Simulation summary

Ta4Nb3W (space group P4/mmm), -1.6% uniaxial strain along [100] by DFT (PBEsol) → volume 17 Å³ per atom
InGa3N4 (space group R3m) by AM05 → volume 13 Å³ per atom
HgZn4S2Te3 (space group R3m) by Stillinger-Weber (force field) → volume 26 Å³ per atom
NbPdSi (space group Pnma) by PET-MAD-S 1.6 (machine-learned potential) → volume 15 Å³ per atom
In3BP4 (space group R3m) by r2SCAN meta-GGA → volume 22 Å³ per atom
Au5Zn (space group P-62m) by DFT (PBEsol) → volume 17 Å³ per atom
La2Rh2PdSn3 (space group Amm2), -1% biaxial strain in the (001) plane by r2SCAN meta-GGA → volume 23 Å³ per atom
TaMnSe5 (space group P21/m), spins ferromagnetic by BEEF-vdW → volume 24 Å³ per atom
AuInSb (space group I4mm) by r²SCAN+SOC → volume 23 Å³ per atom
C4O2Se4 (space group P2_1/c) by rVV10 → volume 19 Å³ per atom
NaLiWO4 (space group I-4) by DFT (PBEsol) → volume 16 Å³ per atom
cubic Laves phase NbCo2, -3.6% uniaxial strain along [111] by DFT (PBEsol) → volume 12 Å³ per atom; vs expt.: unstrained NbCo2 (Fd-3m): volume 12.95 Å³/atom (diffraction)
Tl4CdHgSe4 (space group P2/m) by PET-OMAD-S (machine-learned potential) → volume 28 Å³ per atom
Co2Pt2Cu3 (space group C2/m), +1.5% biaxial strain in the (001) plane by EAM (force field) → volume 12 Å³ per atom
SiSeO (space group P31) by PET-MAD-S 1.6 (machine-learned potential) → volume 19 Å³ per atom
MnGe4Se5 (space group I4) by r2SCAN meta-GGA (remark: not the ground state) → volume 23 Å³ per atom
Na2ZnSnSe4 (space group I-42m), at 2 GPa by r2SCAN meta-GGA → volume 23 Å³ per atom
CuGaSnSe4 (space group I-4), +1% biaxial strain in the (001) plane by HSE06 hybrid DFT → volume 26 Å³ per atom
Mn3Fe2Ni2 (space group Imm2) by MACE-MPA-0 (machine-learned potential) → volume 11 Å³ per atom
C9H5N (space group P-1), at 4 GPa by r²SCAN+D3(BJ) → volume 9 Å³ per atom; vs expt.: C9H5N (P-1) at ambient pressure: volume 11.57 Å³/atom (173 K, diffraction)
Ga4Al3In3P4Sb6 (space group Cm), at 6 GPa by PET-OMat-S (machine-learned potential) → volume 25 Å³ per atom
wolframite-type InVO4 (space group P2/c), +2.4% biaxial strain in the (001) plane by r2SCAN meta-GGA → volume 11 Å³ per atom; vs expt.: unstrained InVO4 (Cmcm): volume 13.53 Å³/atom (diffraction)
L12 Ni3Sn (space group Pm-3m) by r2SCAN meta-GGA → volume 13 Å³ per atom; vs expt.: volume 13.03 Å³/atom (diffraction)
TiW5Al2 (space group P-4m2) by HSE06 hybrid DFT → volume 15 Å³ per atom